tetragonal La2ScAu4Al3 (space group P-4m2)
functional: r2SCAN meta-GGA
B0: 94 GPa

orthorhombic IrB (space group Cmcm)
functional: r2SCAN meta-GGA
B0: 215 GPa

CaGa2Te4 (space group I422)
functional: r²SCAN+rVV10
B0: 32 GPa

monoclinic KSrScSi2O7 (space group P21/c)
functional: r2SCAN meta-GGA
B0: 98 GPa

cubic BaZn13 (space group Fm-3c)
functional: r2SCAN meta-GGA
B0: 82 GPa

Ca2CoPtN (space group P4/mmm)
functional: r2SCAN meta-GGA
B0: 91 GPa

tetragonal ZnAl2Te4 (space group I-4)
functional: r²SCAN+rVV10
B0: 37 GPa

tetragonal Dy2Be2GeO7 (space group P-421m)
functional: r2SCAN meta-GGA
B0: 169 GPa

Nb5Pd4Pt (space group P4/mmm)
functional: r2SCAN meta-GGA
B0: 213 GPa

monoclinic TiPd4Cu (space group C2/m)
functional: r2SCAN meta-GGA
B0: 179 GPa

Cu2CoSnSe4 (space group I-42m)
functional: r2SCAN meta-GGA
B0: 65 GPa
experiment: bulk modulus 51.2 GPa (stannite, ceramic, 300 K, ultrasonic)

tetragonal BaPdSn3 (space group I4mm)
functional: r2SCAN meta-GGA
B0: 62 GPa

CdAl4As4Se (space group R3m)
functional: r2SCAN meta-GGA
B0: 70 GPa

trigonal Sr3CuFe2O9 (space group P-3m1)
functional: r²SCAN+U
B0: 154 GPa

monoclinic RbPO3 (space group P21/c)
functional: r2SCAN meta-GGA
B0: 28 GPa

hexagonal LaIr (space group P63/mmc)
functional: r2SCAN meta-GGA
B0: 100 GPa

trigonal BiAlV2O8 (space group P-3m1)
functional: r2SCAN meta-GGA
B0: 118 GPa

Ti2TaMo (space group Immm)
functional: r2SCAN meta-GGA
B0: 166 GPa

tetragonal CaYPd5Si2 (space group P4/mmm)
functional: r2SCAN meta-GGA
B0: 121 GPa

cubic Y4PtZn (space group F-43m)
functional: r2SCAN meta-GGA
B0: 62 GPa

tetragonal ScHf2In3 (space group P4/mmm)
functional: r2SCAN meta-GGA
B0: 94 GPa

monoclinic BaZn2 (space group C2/c)
functional: r2SCAN meta-GGA
B0: 31 GPa

In6IrSe2S (space group P1)
functional: r²SCAN+rVV10
B0: 41 GPa

La3NiIn5 (space group P-62m)
functional: r2SCAN meta-GGA
B0: 60 GPa